{"compound": "RuCr2V3 (101) surface", "space_group": "P4/mmm", "system": "11.0 Å thick layer", "method": "HSE06 hybrid DFT", "theoretical bandgap energy [eV]": 0.00}
{"compound": "InRuSc (110) surface", "space_group": "I4mm", "system": "9.5 Å thick layer", "method": "r²SCAN+D3(BJ)", "work function φ [eV]": 4.18}
{"compound": "In4AgMg5", "space_group": "P4/mmm", "system": "Mg_Ag^{×}, 40-atom simulation cell", "method": "DFT (PBEsol)", "remark": "doubtful", "D(E) averaged from about 0.4 eV below to about 0.4 eV above E_F [states/eV per atom]": 0.348}
{"compound": "La2BaSe3 (10-10) surface", "space_group": "P-3m1", "system": "3.8 Å thick layer", "method": "r²SCAN+rVV10", "E_surf [J/m^2]": 1.15}
{"compound": "TiMo3Se8", "space_group": "Pmm2", "system": "neutral Ti-on-Mo antisite (site 3 of 3), 48-atom cell", "method": "r2SCAN meta-GGA", "D(E) averaged from about 0.4 eV below to about 0.4 eV above E_F [states/eV per atom]": 0.434}
{"compound": "ZnMgSrGe2", "space_group": "I-4m2", "system": "V_Mg^{×}, 25-atom simulation cell", "method": "r2SCAN meta-GGA", "mean radial shift ⟨Δr⟩ of the defect's first neighbours (negative if inward) [Å]": -0.127, "max. displacement of host atoms [Å]": 0.127}
{"compound": "HgMg3S4", "space_group": "Cmmm", "system": "V_Mg^{×} (site 2 of 2), 32-atom cell, chemical potentials of the pure elements", "method": "MS0", "remark": "doubtful: it includes the strain energy of another functional's geometry", "formation energy E_f [eV]": 4.41}
{"compound": "In2Ni6C (111) surface", "space_group": "Fm-3m", "system": "17.3 Å thick layer", "method": "r2SCAN meta-GGA", "work function φ [eV]": 4.82}
{"compound": "La4GeP2 (110) surface", "space_group": "Cmcm", "system": "8.1 Å thick layer", "method": "vdW-DF3-opt2", "work function φ [eV]": 2.72}
{"compound": "TlAlSe2", "space_group": "I4/mcm", "method": "HSE06 hybrid DFT", "V/N [A^3/atom]": 26.7}
{"compound": "La4Sr2BaO9", "space_group": "R3", "method": "r2SCAN meta-GGA", "electron effective mass m* [m_e]": 0.59}
{"compound": "AlRu4Nb2Ti", "space_group": "R-3m", "system": "Hg_Al, site fraction 1/4", "method": "rVV10", "D(E) averaged from about 0.4 eV below to about 0.4 eV above E_F [states/eV per atom]": 0.585}
{"compound": "PbSnAgYS4", "space_group": "P2/m", "method": "r2SCAN meta-GGA", "remark": "doubtful: the cell and its end members may not have kept one structure", "alloy formation enthalpy from the P2/m parent compounds YAgSn2S4 and YAgPb2S4 [meV per atom]": -8.558}
{"compound": "CuGeAsS", "space_group": "R3m", "system": "P_As, 25% P doping", "method": "DFT-LDA", "D(E) averaged from about 0.4 eV below to about 0.4 eV above E_F [states/eV per atom]": 0.128}
{"compound": "Sr2IrN2", "space_group": "I4/mmm", "system": "(001) surface, 18.6 Å film", "method": "HSEsol", "work function φ [eV]": 1.43}
{"compound": "O1-nickel(IV) oxide", "space_group": "P-3m1", "method": "PBEsol+DMFT", "largest screened d-shell local moment in the paramagnetic phase [Bohr magnetons]": 0.000, "largest unscreened (instantaneous) d-shell local moment [Bohr magnetons]": 1.196}
{"compound": "AlPdMgBa (11-20) surface", "space_group": "R3m", "system": "4.5 Å thick layer", "method": "mBEEF", "D(E) averaged from about 0.2 eV below to about 0.2 eV above E_F [states/eV per atom]": 0.986}
{"compound": "Sn2Cu2Pd", "space_group": "P-6m2", "system": "Li_Pd, site fraction 1/6", "method": "DFT (PBEsol)", "D(E) averaged from about 0.4 eV below to about 0.4 eV above E_F [states/eV per atom]": 0.325}
{"compound": "AgMgF4", "space_group": "P2_1/c", "method": "DFT (PBEsol)", "V/N [A^3/atom]": 12.5}
{"compound": "Ta3Zr2Si4", "space_group": "P2_1/c", "method": "HSE12s", "V/N [A^3/atom]": 16.4}
{"compound": "Sn3In (11-20) surface", "space_group": "P-6m2", "system": "8.2 Å thick layer", "method": "DFT (PBEsol)", "mean nearest-neighbor separation [Å]": 3.115, "slab thickness between the outermost nuclei [Å]": 6.341, "minimum distance between any two atoms [Å]": 3.098}
{"compound": "YMg2Si2", "space_group": "P2/m", "system": "Sn_Si, site fraction 1/12", "method": "mBEEF", "remark": "doubtful: it includes the strain energy of another functional's geometry", "substitution energy [eV]": 0.50}
{"compound": "CoIr2", "system": "(110) surface slab, ~9 Å slab cut parallel to {100} of the cubic parent structure, with Ni occupying the outermost Co sites", "method": "DFT (PBEsol)", "mean nearest-neighbor separation [Å]": 2.519, "vertical height h between the lowest and highest atoms [Å]": 7.385, "nearest-neighbor distance between a substituted site and the rest of the film [Å]": 2.485}
{"compound": "HfTiTe4", "space_group": "P2/m", "system": "In substituting for Hf, 1 in 4", "method": "rVV10", "substitution energy [eV]": 2.29}
{"compound": "Ba3In2O6", "space_group": "I4/mmm", "system": "Zr substituting for In, 1 in 6", "lab value": "undoped Ba3In2O6 (tetragonal, I4/mmm): band gap = 2.8 eV (powder)", "method": "r2SCAN meta-GGA", "theoretical max. energy gap near E_F [eV]": 1.426, "theoretical occupied-unoccupied gap [eV]": 0.000}
{"compound": "Ir3MoO8", "space_group": "R-3", "system": "V_O^{×} (next to 3 Ir), 24-atom simulation cell", "method": "TM", "D(E) averaged from about 0.4 eV below to about 0.4 eV above E_F [states/eV per atom]": 0.346}
{"compound": "Sn3GaPd4Y2", "space_group": "P-4m2", "system": "V_Sn^{×} (5-fold site), 30-atom simulation cell", "method": "DFT (PBEsol)", "D(E) averaged from about 0.4 eV below to about 0.4 eV above E_F [states/eV per atom]": 0.540}
{"compound": "TaNi6In", "space_group": "P4/mmm", "system": "neutral In-on-Ta antisite, 32-atom cell, from the pure elements", "method": "PET-OMat-S (machine-learned potential)", "formation energy E_f [eV]": 1.41}
{"compound": "NiCs2Cl5 (100) surface", "space_group": "I4mm", "system": "18.0 Å thick layer", "method": "r²SCAN+rVV10", "max. atomic spin moment m_s [Bohr magnetons]": 0.853}
{"compound": "CuPt6Hf", "space_group": "P4/mmm", "system": "V_Cu^{×}, 32-atom cell, chemical potentials of the pure elements", "method": "PET-OMAD-S (machine-learned potential)", "formation energy E_f [eV]": 1.06}
{"compound": "AlGaNAs (100) surface", "space_group": "Pmn2_1", "system": "3.5 Å thick layer", "method": "DFT (PBEsol)", "E_surf [J/m^2]": 0.67}
{"compound": "Ni4Al", "space_group": "I4/m", "method": "EAM (force field)", "frequency of the lowest Γ-point optical mode (negative values denote imaginary frequencies) [1/cm]": 188.4}